First-principles data

Crystal, Symmetry, Case, Theory, Remark, Result, experiment
O6 Pb1 Sn1 Sr2, "P4/mmm, no. 123", -, optB88-vdW, doubtful: it includes the strain energy of another functional's geometry, ΔH_f -2.18 eV/atom, -
ZnSiSe3, Cm, at 1.5 GPa, rVV10, -, volume per atom 23.4 Å^3/atom, -
TaSiC2, P63mc, -, DFT-r2SCAN, -, mean density of states in a window of roughly ±0.2 eV centred on E_F 0.313 states/eV per atom, -
O1 Zn1, "P4/nmm, no. 129", -, PBEsol+D3(BJ), -, volume per atom 12.2 Å^3/atom, "O1 Zn1 (P63mc): volume = 11.90 Å³/atom (293 K, diffraction)"
Co1 Fe2 Ni1, "P4mm, no. 99", -, PET-OMat-S (machine-learned potential), without LO-TO splitting, highest-frequency Γ mode without LO–TO splitting 295 cm-1, -
BAlAsSb, R3m, -, PET-OMAD-S (machine-learned potential), -, incompressibility 80 GPa, -
TiSiC2, P3m1, -, DFT-PBE, -, volume per atom 11.8 Å^3/atom, -
B20 OsSi, -, +2% biaxial strain in the (111) plane, DFT-PBEsol, -, E_strain 15.57 meV atom⁻¹; average in-plane stress (tensile positive) 9.305 GPa, -
K3 O8 Ta1, "I-42m, no. 121", -1.5% biaxial strain in the (001) plane, DFT (LDA), doubtful, harmonic mean of the directional hole effective masses 3.406 m₀, -
Cd1 Cu2 Te4 Ti1, "I-42m, no. 121", -, DFT-PBE, -, calculated VBM–CBM gap 0.30 eV, -
ScIn4AlN6, Cm, -2% uniaxial strain along [100], DFT-PBE, -, E_strain 3.018 meV atom⁻¹; uniaxial stress (tension positive) -3.179 GPa, -
As1 S3 Sb1, -, sheet, WC, doubtful, IP 5.69 eV, -
O8 Ti1 Zr3, "I4/mmm, no. 139", -, MACE-MPA-0 (machine-learned potential), -, ΔH_f -3.29 eV/atom, -
Ge1 P2 Si1, "P3m1, no. 156", -, rVV10, -, lattice parameter a 3.623 Å; unit-cell edge length c 8.340 Å; crystallographic density D_x 2.849 g/cc; average distance from each atom to its closest neighbor 2.323 Å, -
wurtzite MgTe, "P63mc, no. 186", -1% biaxial strain in the (0001) plane, DFT (LDA), -, volume per atom 32.0 Å^3/atom, unstrained MgTe (P63mc): volume = 33.00 Å³/atom (diffraction)
L10 NiCu, P4/mmm, -1.6% biaxial strain in the (001) plane, DFT (LDA), without LO-TO splitting, highest-frequency Γ mode without LO–TO splitting 300 cm-1, -
Mg1 O4 Si1 Zn1, "Imma, no. 74", -, rigid-ion Morse (force field), -, G_H 102.8 GPa; Hill Young's modulus E_H 261.1 GPa; VRH Poisson's ratio 0.270; polycrystalline longitudinal sound velocity 8.493 km/s; transverse acoustic velocity v_T in polycrystalline form 4.766 km/s; Debye temperature from elastic wave velocities 744.8 K, -
Hg3 In1 Na8 Pb4, "P-6m2, no. 187", -, DFT-PBEsol, doubtful: it includes the strain energy of another functional's geometry, ΔH_f -0.16 eV/atom, -
Ge1 N2 Zn1, "P-6m2, no. 187", -, LDA (VWN), doubtful, mean density of states in a window of roughly ±0.2 eV centred on E_F 0.341 states/eV per atom, -
Al2 In1 N4 Sc1, "R-3m, no. 166", -, DFT-PBEsol, -, volume per atom 10.1 Å^3/atom, -
Bi2Se3, -, sheet, DFT (LDA), -, calculated VBM–CBM gap 0.81 eV, -
PbCdZrTe4, R3m, -, SevenNet-l3i5 (machine-learned potential), -, volume per atom 33.5 Å^3/atom, -
KLaHf2O6, Fm-3m, -, DFT-PBE, doubtful, harmonic mean of the directional hole effective masses 1.396 m₀, -
Co1 Ge1, "Pm-3m, no. 221", on the lattice of CoFe, DFT-PBEsol, -, mean density of states in a window of roughly ±0.2 eV centred on E_F 0.899 states/eV per atom; Fermi velocity averaged over the Fermi surface 2.771 10⁵ m/s; spin polarization around the Fermi energy -51.48 %; elastic stiffness constant C11 263.1 GPa; elastic stiffness constant C12 264.6 GPa; elastic stiffness constant C44 67.11 GPa, -
Cr2Cl5, C2/c, -, DFT-PBE, -, largest on-site spin moment 3.268 μB, -
M'-YTaO4, P2/c, started as Pc, DFT-PBEsol, -, volume per atom 12.1 Å^3/atom, volume = 12.25 Å³/atom (diffraction)
Au3 Cu1 Sn4, "P2/m, no. 10", -2.4% biaxial strain in the (010) plane, DFT-r2SCAN, -, volume per atom 21.5 Å^3/atom, -
AgCu2Al3O6, C2/m, "-1.5% biaxial strain in the (001) plane, other dimensions held", revPBE+D3(BJ), -, average electron effective mass 0.65 m₀, -
Mo1 O4 W1, "P-6m2, no. 187", -, PET-MAD-S 1.6+D3(BJ) (machine-learned potential), -, lowest optical phonon frequency at Γ (imaginary shown as negative) 23.80 cm-1, -
1T-SnSe2, "P-3m1, no. 164", +5.4% shear strain between [1-100] and [0001], HSE06@PBE, -, calculated VBM–CBM gap 1.19 eV, SnSe2 (P-3m1): band gap = 1.0 eV (n-type)
Mg1 Te2 Zn1, "P3m1, no. 156", "+2.4% biaxial strain in the (0001) plane, other dimensions held", DFT (LDA), -, average electron effective mass 0.11 m₀, -
Co1 F5 Li5 O1, "Cmmm, no. 65", -, PBE+U, -, "calculated k-mesh bandgap (can be wider than the actual bandgap, values under 0.1 eV given as 0) 1.09 eV", -